Calculated properties

SnGeSi6 (space group P-42m, No. 111), ε_biax = -1.2% in the (001) plane by PET-OMAD-S (machine-learned potential) (remark: without LO-TO splitting) => highest phonon wavenumber at q = 0 (without LO–TO splitting) 472 cm-1
Hg5S2Te3 (space group Imm2, No. 44) by PET-OMat-S+D3(BJ) (machine-learned potential) => ΔH_f -0.11 eV atom⁻¹
SrPtO3 (space group P6322, No. 182) by rMS-RPBEl => volume 16.0 A^3/atom
CsKAuP (space group P21/m, No. 11) by HSE06 => computed band gap 1.44 eV
CsHF (space group C2/m, No. 12) by DSH => computed band gap 10.92 eV
Pd5GeP (space group P4/mmm, No. 123) by r2SCAN => volume 14.9 A^3/atom
NaSeO4 (space group P-1, No. 2) by HISS => electron effective mass 0.81 m₀
2H-SiC (space group P63mc, No. 186), ε_biax = -1.5% in the (11-20) plane by r2SCAN => out-of-plane strain ε_⊥ for the (11-20) orientation 0.481 %
Mg2HgSSe2 (space group P3m1, No. 156) by PBEsol => computed band gap 0.64 eV
Sr2ZnBiAs (space group Cmc21, No. 36) by AM05 (remark: doubtful: it includes the strain energy of another functional's geometry) => ΔH_f -0.79 eV atom⁻¹
Ir2PtNiAl2 (space group P4mm, No. 99), in the Co2PtNiAl2 lattice by HSE06 => computed band gap 0.00 eV
GeInSbSe (space group P3m1, No. 156), in the GeGaSbSe lattice by PBEsol+D3(BJ) (remark: doubtful: it relaxed to a cell whose proportions differ from the given one's by over 8%) => computed band gap 0.00 eV
HfZrO4 (space group P-4m2, No. 115), pressure: 10 GPa by HSE06+BSE => electron–hole binding energy of the lowest direct excitonic state 0.392 eV, energy of the first bright exciton 5.385 eV, refractive index at 589 nm including excitonic effects 2.340
Y2Mn2Ga (space group Cmmm, No. 65) by PBEsol (remark: without LO-TO splitting) => highest phonon wavenumber at q = 0 (without LO–TO splitting) 337 cm-1
KLi2P (space group R3m, No. 160) by PBEsol+D3(BJ)+SOC (remark: doubtful: it includes the strain energy of another functional's geometry) => ΔH_f -0.54 eV atom⁻¹
Cu2CdSnTe3S (space group Cm, No. 8) by r2SCAN => ΔH_f -0.32 eV atom⁻¹
Na2SnZrS4 (space group P2/m, No. 10), in the Na2SnZrSe4 lattice by HSE06 => computed direct band gap 1.094 eV
PtNiCuAl3 (space group P4mm, No. 99) by LDA => computed band gap 0.00 eV
La2NiTe (space group R-3m, No. 166), in the La2PtTe lattice by PET-OMat-S (machine-learned potential) => frequency of the lowest Γ-point optical mode (negative values denote imaginary frequencies) 56.36 cm-1
Ag4Au2TaNbS8 (space group P-4m2, No. 115) by SevenNet-0+D3(BJ) (machine-learned potential) => frequency of the lowest Γ-point optical mode (negative values denote imaginary frequencies) -26.52 cm-1
Sr2AuP (space group Fm-3m) by PET-OMAD-S (machine-learned potential) (remark: without LO-TO splitting) => highest phonon wavenumber at q = 0 (without LO–TO splitting) 157 cm-1
BaMgZnGa2 (space group I-4m2, No. 119), uniaxially strained by +2% along [110], zero transverse strain by r2SCAN => density of states within about 0.2 eV of the Fermi energy 0.420 states/eV per atom, total energy per atom referenced to zero strain 2.425 meV/atom, σ_uniaxial (tensile > 0) 1.581 GPa
Hf2TiC2 (space group R-3m) by HSE06 => density of states within about 0.2 eV of the Fermi energy 0.368 states/eV per atom
L12 TiCo3 (space group Pm-3m, No. 221), ε_biax = -3.6% in the (111) plane by MACE-MPA-0 (machine-learned potential) => volume 11.1 A^3/atom; vs measured: unstrained TiCo3 (Pm-3m): volume 11.80 Å³/atom (diffraction)
Lu2SiGeS2 (space group P-4m2, No. 115) by r2SCAN+SOC => density of states within about 0.4 eV of the Fermi energy 0.248 states/eV per atom, LuGeS–LuSiS mixing energy (P4/nmm endmembers as reference) 4.208 meV/atom
L21 NbCo2Al by BEEF-vdW => volume 13.3 A^3/atom
LaCu4In (space group Cmmm, No. 65) by HSE03 => density of states within about 0.2 eV of the Fermi energy 0.431 states/eV per atom
Sr2CuO2F2 (space group I4/mmm, No. 139) by HSE06 => density of states within about 0.2 eV of the Fermi energy 0.081 states/eV per atom
Ca2PbBr6 (space group C2/m), -1.2% biaxial strain in the (001) plane by evGW0@PBEsol => computed direct band gap 5.134 eV
AlVO4 (space group F-43m, No. 216) by EV93 (remark: doubtful) => reciprocal of the direction-averaged inverse hole effective mass 1.923 m₀
Hf2PtSe6 (space group P-3m1, No. 164), in the Hf2PtS6 lattice by LDA => density of states within about 0.2 eV of the Fermi energy 0.165 states/eV per atom
Ba3SrN4Cl2 (space group P1) by rev-vdW-DF2 => density of states within about 0.2 eV of the Fermi energy 0.477 states/eV per atom